Computed values

At the r2SCAN+rVV10 level, NiPt3 (Pmmm) shows a N(E) within ~0.2 eV of EF of 1.139 states/eV per atom, an avg. Fermi velocity vF of 3.451 10⁵ m/s, a spin polarisation in the vicinity of the Fermi level of -43.93 % and a maximum local spin moment of 1.014 μ_B.
At the r²SCAN level, PbZrO₃ (lead zirconium oxide) (P2₁/m) (P = 16 GPa) shows a lowest zone-center optical phonon frequency (negative if imaginary) of 64.67 cm^-1, an average ε∞ of 6.096 and a mean long-wavelength refractive index of 2.469. When PbZrO3 (Pbam) at ambient pressure is measured, the electronic permittivity is 4.8 and the refractive index is 2.2 (at 589 nm, greatest principal value).
At the GLLB-SC level, BaSeI (Immm) shows an electron effective mass m* of 0.95 m0.
At the HSE level, BaB₂ZrO₆ (R3̄) shows a formation energy of -3.11 eV atom⁻¹.
At the rVV10 level, PNO₂F₆ (Cmmm) (P = 2 GPa) (remark: without LO-TO splitting) shows a maximum zone-center phonon frequency (no LO-TO splitting) of 2328 cm^-1.
According to GGA-PBEsol, 15R-carborundum has a lowest zone-center optical phonon frequency (negative if imaginary) of 161.4 cm^-1, an average ε∞ of 7.186, a mean long-wavelength refractive index of 2.681 and a ne − no of 0.051. Measurements on it find an electronic permittivity of 6.52 (15R, in the basal plane, 300 K) and a refractive index of 2.69 (15R, at 589.5 nm, along c, 300 K). Measurements on SiC (15-layer polytype, R3m) find a size of the birefringence of 0.0474 (doped, at 584 nm, interference fringes in a prism).
At the PBEsol+D3(BJ) level, CO₂ (carbon dioxide) (P4₂/mnm) (P = 6 GPa) shows a lowest zone-center optical phonon frequency (negative if imaginary) of 160.1 cm^-1.
At the DFT-LDA level, BeAg₂SnS₄ (I4̄2m) shows a compression modulus of 78 GPa.
At the GGA-PBEsol level, ordered In₀.₂₅Ga₀.₇₅N (R3m) (applied [11̄00]–[112̄0] shear of +0.75%) (remark: without LO-TO splitting) shows a maximum zone-center phonon frequency (no LO-TO splitting) of 710 cm^-1.
At the GGA-PBEsol level, Sc2MgSi2 (P4/mbm) shows a stiffness matrix element C44 of 92.22 GPa, a ν_VRH of 0.207, a longitudinal sound speed in the polycrystalline material of 7.582 km s⁻¹, a vt (polycrystal) of 4.610 km s⁻¹ and a ΘD (elastic) of 576.8 K.
According to DFT-LDA, SrMgAg₂Zn₂ (P3̄m1) (remark: doubtful: it includes the strain energy of another functional's geometry) has a formation energy of -0.22 eV atom⁻¹.
According to GGA-PBEsol, PdAuAgIn (I4̄m2) (-3.6% biaxial strain parallel to (100)) (remark: without LO-TO splitting) has a maximum zone-center phonon frequency (no LO-TO splitting) of 186 cm^-1.